| compound | space group | system | method | result | expt. |
|---|---|---|---|---|---|
| Hf1 O3 Pb1 | P4mm | +1.6% uniaxial strain along [001] | rSCAN | calculated smallest direct gap 3.206 eV | unstrained Hf1 O3 Pb1 (perovskite, Pbam): band gap 3.4 eV (optical measurement) |
| Mo2 Nb2 S1 Se7 | P3m1 | - | optB88-vdW | density of states within about 0.4 eV of the Fermi level 0.385 states/eV per atom | - |